{"formula": "Ta2NbAsP2", "sg": "Amm2", "xc": "PET-MAD-S 1.6 (machine-learned potential)", "mean atomic volume [Å³/atom]": 16}
{"formula": "Li2SnF6", "sg": "P42/mnm", "xc": "PBEsol", "mean atomic volume [Å³/atom]": 11}
{"formula": "Fe4PdNi5", "sg": "Pmmm", "xc": "EAM (force field)", "mean atomic volume [Å³/atom]": 12}
{"formula": "CdIn2GeAs4", "sg": "I-42m", "xc": "PBEsol", "mean atomic volume [Å³/atom]": 27}
{"formula": "SrCo2O3", "sg": "Cmmm", "xc": "PBEsol", "remark": "doubtful: it relaxed to a cell whose proportions differ from the given one's by over 8%", "mean atomic volume [Å³/atom]": 13}
{"formula": "Sc2Co3Cu4", "sg": "Fmmm", "xc": "MACE-MPA-0 (machine-learned potential)", "mean atomic volume [Å³/atom]": 14}
{"formula": "Zr4V8W4C7N", "sg": "Fmm2", "xc": "PBEsol", "mean atomic volume [Å³/atom]": 12}
{"formula": "BiSeI", "sg": "Pnma", "xc": "r2SCAN", "mean atomic volume [Å³/atom]": 35, "experiment": "volume 32.34 Å³/atom (293 K, diffraction)"}
{"formula": "Sc5Ir4Pd", "sg": "P4/mmm", "xc": "r2SCAN", "mean atomic volume [Å³/atom]": 17}
{"formula": "KLaCdF6", "sg": "P-6", "xc": "PET-MAD-S 1.6 (machine-learned potential)", "mean atomic volume [Å³/atom]": 14}
{"formula": "Pd2SiGe5P4", "sg": "P1", "xc": "HSE06", "mean atomic volume [Å³/atom]": 18}
{"formula": "Ti3Cu4Si4", "sg": "Immm", "xc": "PET-OMAD-S (machine-learned potential)", "mean atomic volume [Å³/atom]": 13}
{"formula": "In5GaAl2As8", "sg": "Amm2", "xc": "PET-OMat-S (machine-learned potential)", "mean atomic volume [Å³/atom]": 27}
{"formula": "La4CoPd", "sg": "P2/m", "xc": "PBEsol", "mean atomic volume [Å³/atom]": 29}
{"formula": "Li3TaO4", "sg": "I-43m", "xc": "HSE06", "mean atomic volume [Å³/atom]": 9, "experiment": "Li3TaO4 (C2/c): volume 9.43 Å³/atom (293 K, diffraction)"}
{"formula": "Rb2CuAuCl6", "sg": "I4/mmm", "xc": "PBEsol", "mean atomic volume [Å³/atom]": 26}